| Crystal | Symmetry | System | Functional | Remark | Result | experiment |
|---|---|---|---|---|---|---|
| HgTl2SnI4(010) surface | C2/m | 4.6 Å film | DFT-r2SCAN | - | ionization energy 5.8 eV | - |
| ordered AgIn0.5Ga0.5Te2 | I-42m | point defect Al(In), 1 in 4 | BEEF-vdW | - | computed gap between filled and empty levels 0.000 eV | - |
| Pd3CuGa2 | Ibam | - | DFT-r2SCAN | - | density of states within about 0.4 eV of the Fermi level 0.251 states/eV per atom | - |
| Au12In3Bi | Amm2 | neutral point defect In(i), 32-atom cell | DFT-r2SCAN | - | density of states within about 0.4 eV of the Fermi level 0.268 states/eV per atom | - |
| InGaSe3 | P21/m | point defect Cd(In), 1 in 8 | optPBE-vdW | - | substitution energy 0.7 eV | - |
| metacinnabar (mercuric sulfide) | - | point defect Rh(Hg), 1 in 16 | DFT-HSE06 | - | computed widest gap near the Fermi level 0.222 eV; computed gap between filled and empty levels 0.222 eV; net spin moment of the cell 3 μB; largest spin moment on one atom 1.856 μB | HgS (F-43m): optical gap = 0.54 eV (film, absorption edge from transmission and reflection) |
| MgGa2 | Fd-3m | neutral point defect V(Ga), 48-atom cell | BLYP | - | density of states within about 0.4 eV of the Fermi level 0.435 states/eV per atom | - |
| HgGa4Sb4Te(11-20) surface | R3m | 4.4 Å film | DFT (LDA) | - | computed band gap 1.0 eV | - |
| La3Pd(110) surface | Cmcm | 11.0 Å film | HSE12 | doubtful: it includes the strain energy of another functional's geometry | surface energy 0.9 J/m² | - |
| Hf2Nb2CN2 | Imm2 | (100) surface, 11.0 Å film | DFT-r2SCAN | - | surface energy 1.7 J/m² | - |
| ordered MgZr0.5Ti0.5O3 | R3 | - | DFT-r2SCAN | - | electron effective mass 4.72 electron masses | - |
| YNi2Al2 | I4/mmm | (100) surface, 4.0 Å film | DFT-HSE06 | doubtful: it includes the strain energy of another functional's geometry | surface energy 1.5 J/m² | - |
| IrSF | P3m1 | 2D sheet, 1 layer | HSE06+D3(BJ) | doubtful | electron affinity 3.5 eV | - |
| CsTlZn2Sb2(11-20) surface | P-3m1 | 6.8 Å film | DFT-PBEsol | - | computed smallest direct gap 0.298 eV | - |
| La2Ir3CuAl4 | C222 | - | r2SCAN+SOC | - | density of states within about 0.4 eV of the Fermi level 0.635 states/eV per atom | - |
| ordered Mg0.5Zn0.5S0.875Se0.125 | Pm | neutral point defect V(S) (site 6 of 7), 32-atom cell, from the pure elements | MS-PBEl | doubtful: it includes the strain energy of another functional's geometry | formation energy 3.9 eV | - |
| YAuAgIn | - | film with its surfaces parallel to the (110) planes, about 10 Å thick, with Cu for the outermost Ag | DFT-PBEsol | - | computed band gap 0.0 eV | - |
| Nb3Mo | Fm-3m | V substituting for Mo, 1 in 8 | AM05 | doubtful: it includes the strain energy of another functional's geometry | substitution energy 0.4 eV | - |
| ZrPd7As2 | I4/mmm | (100) surface, 6.1 Å film | vdW-DF2 | - | work function 4.9 eV | - |
| Ta3Mo2Rh | P4/mmm | - | DFT-r2SCAN | - | volume 16 Å³ per atom | - |
| FeB (iron monoboride) | Cmcm | - | HISS | - | magnetic moment 1.5 μB per atom | FeB (Pnma): saturation moment per atom = 0.56 μB (extrapolated to 0 K) |
| Ba2MgRuO6 | Fm-3m | - | DFT-HSE06 | not the ground state; doubtful: the run may have ended in a false, metastable or unconverged electronic or spin state | density of states within about 0.4 eV of the Fermi level 0.296 states/eV per atom; spin polarisation near the Fermi level 99.64 % | - |
| SrIrNiZn | - | film with its surfaces parallel to the (11-20) planes, about 8 Å thick, with Co for the outermost Ir | DFT-r2SCAN | - | computed band gap 0.0 eV | - |
| LiO2Cl | P42/ncm | 2D sheet, 2 layers | HSE12s | - | electron affinity 1.1 eV | - |
| Cr3Si-type Mo3Sn | - | point defect Mg(Mo), 1 in 24 | r2SCAN+SOC | - | substitution energy 0.8 eV | - |
| Cs2SnCl2At2 | I4/mmm | (100) surface, 13.9 Å film | r2SCAN+D3(BJ)-ATM | - | ionization energy 4.7 eV | - |
| B5As3Sb2 | C2 | point defect Sn(Sb), 1 in 6 | DFT-HSE06 | - | computed widest gap near the Fermi level 1.419 eV; computed gap between filled and empty levels 0.000 eV | - |
| NiYb | - | film with its surfaces parallel to the (010) planes, about 10 Å thick, with Pt for the outermost Ni | DFT-PBEsol | - | work function 3.6 eV | - |
| TaSiP | - | (100) film, about 8 Å thick (on the ordered crystal's own axes) | DFT-HSE06 | - | density of states within about 0.2 eV of the Fermi level 0.293 states/eV per atom | - |
| BaSrSiO4 | P21/m | neutral O vacancy (site 1 of 3), 28-atom cell, from the pure elements | N12 | doubtful: it includes the strain energy of another functional's geometry | formation energy 5.9 eV | - |
| TaTiMo2Al12 | Fmmm | point defect Si(Al) (next to 8 Al and 4 Mo), 1 in 24 | MACE-MPA-0 (machine-learned potential) | - | substitution energy 0.3 eV | - |
| ordered Ga0.5Al0.5P0.125As0.875 | R3 | - | DFT-HSE06 | - | computed widest gap near the Fermi level 0.581 eV; computed gap between filled and empty levels 0.581 eV | - |